Simulation summary

With r2SCAN+rVV10, we obtain for a (010)-oriented surface of orthorhombic O3 V1 Zn1 (Cmcm, No. 63) (d_slab = 20.3 Å) an electron affinity (EA) of 4.33 eV.

When Pb5S2I6 (C2/m) is measured, the volume is 35.26 Å³/atom (diffraction). With r2SCAN+rVV10, we obtain for Pb5S2I6 (C2/m) a cell volume per atom of 35.7 Å³/atom.

Calculations on a (010)-oriented surface of lapieite (CuNiSbS3) (d_slab = 7.4 Å) with r²SCAN yield a surface energy of 0.64 J/m^2.

Calculations on a neutral Ba vacancy defect (site 2 of 2) in trigonal Ba3 Bi1 O9 Rh2 (P-3m1, No. 164) (30-atom simulation cell, with respect to the elemental phases) with HSE06 (remark: doubtful: it includes the strain energy of another functional's geometry) yield a ΔEf of 8.44 eV.

With r²SCAN, we obtain for a neutral As vacancy in ZrNbCAs (P-3m1) (32-atom cell, from the pure elements) a ΔEf of 2.97 eV.

Calculations on F on the O site in ilmenite nickel titanium trioxide (1/24 substitution) with r²SCAN (remark: not the ground state) yield a substitutional energy of 0.16 eV.

Calculations on MnZn2N3 (Cmc21) with HSE06 (remark: not the ground state) yield a magnetic moment of 0.33 μB per atom.

Calculations on a neutral V-on-Ir antisite in V6IrAl (Pm-3) (32-atom cell) with rSCAN yield a DOS within ~0.4 eV of EF of 0.894 states/eV per atom.

With r²SCAN, we obtain for a (100)-oriented surface of tetragonal Mn1 N1 Si1 Y1 (P4/nmm, No. 129) (d_slab = 7.2 Å) a vacuum work function of 3.74 eV.

Calculations on a neutral Ta antisite on the Hf site (next to 4 C and 2 N) in orthorhombic C3 Hf2 N1 Ta2 (Pmmm, No. 47) (32-atom simulation cell, with respect to the elemental phases) with vdW-DF-cx (remark: doubtful: it includes the strain energy of another functional's geometry) yield a ΔEf of 1.24 eV.

With AM05, we obtain for a (11-20)-oriented surface of rhombohedral Cd3 Mg1 S2 Se2 (R3m, No. 160) (d_slab = 8.4 Å) an electron affinity (EA) of 3.79 eV.

With PET-MAD-S 1.6 (machine-learned potential), we obtain for monoclinic Au2 Mg3 Zn4 (C2/m, No. 12) a bulk modulus B0 of 73 GPa.

With HSE12s, we obtain for a (111) film of Rh3Ga (about 13 Å thick, with Pt for the outermost Ga) a calculated band-gap energy of 0.00 eV.

Calculations on a (010)-oriented surface of monoclinic Cu1 La2 Ni1 Pd1 (P21/m, No. 11) (d_slab = 14.5 Å) with r²SCAN yield a vacuum work function of 3.00 eV.

Experiment gives Sr2Nb2O7 (Cmc21) a = 3.933, b = 26.726, c = 5.683 Å (on the paper's own axes) and a density of 5.206 g/cm³ (from XRD lattice parameters). With r²SCAN, we obtain for layered perovskite strontium pyroniobate (Cmc21, No. 36) a lattice parameter along the a axis of 3.965 Å, a lattice constant b of 26.90 Å, a length of lattice vector c of 5.737 Å, a mass density of 5.135 g cm⁻³, an average nearest-neighbour interatomic distance of 2.013 Å and an average distance from Nb to its 6 nearest neighbors of 2.014 Å.

With r²SCAN, we obtain for monoclinic Cd1 Hg1 Mg2 S1 Se3 (Cm, No. 8) a cell volume per atom of 26.8 Å³/atom.

With MVS, we obtain for a (010)-oriented surface of orthorhombic Ag5 Ir1 Sc6 (Cmmm, No. 65) (d_slab = 21.4 Å) a DOS within ~0.2 eV of EF of 0.763 states/eV per atom.

Calculations on a (100)-oriented surface of monoclinic Ag9 Cu1 (C2/m, No. 12) (d_slab = 9.9 Å) with PBEsol yield a surface energy of 1.13 J/m^2.

With r²SCAN, we obtain for neutral interstitial O in orthorhombic Bi1 Cs1 Nb2 O7 (Pmc21, No. 26) (44-atom simulation cell, with respect to the elemental phases) a ΔEf of 0.70 eV.

Calculations on Y3Pt2Ni (P4/mmm) with HISS yield a calculated band-gap energy of 0.00 eV.

Calculations on a neutral Hf antisite on the Zr site (site 2 of 2) in monoclinic Hf1 S8 Ti1 Zr2 (Cm, No. 8) (24-atom simulation cell, with respect to the elemental phases) with PET-OMat-S+D3(BJ) (machine-learned potential) yield a ΔEf of -0.12 eV.

Calculations on a neutral Zn vacancy defect (next to 4 Sc and 4 Zn) in cubic Ag1 Sc1 Zn2 (F-43m, No. 216) (32-atom simulation cell, with respect to the elemental phases) with PET-OMAD-S (machine-learned potential) yield a ΔEf of 0.93 eV.

With HSE06, we obtain for a neutral Nb vacancy defect in tetragonal C5 Hf2 Nb1 Ta2 (I4/mmm, No. 139) (50 atoms per supercell) a DOS within ~0.4 eV of EF of 0.182 states/eV per atom.

With HSE06, we obtain for a (110)-oriented surface of tetragonal Fe1 Ga1 V1 (I4mm, No. 107) (d_slab = 6.0 Å) a DOS within ~0.2 eV of EF of 0.623 states/eV per atom.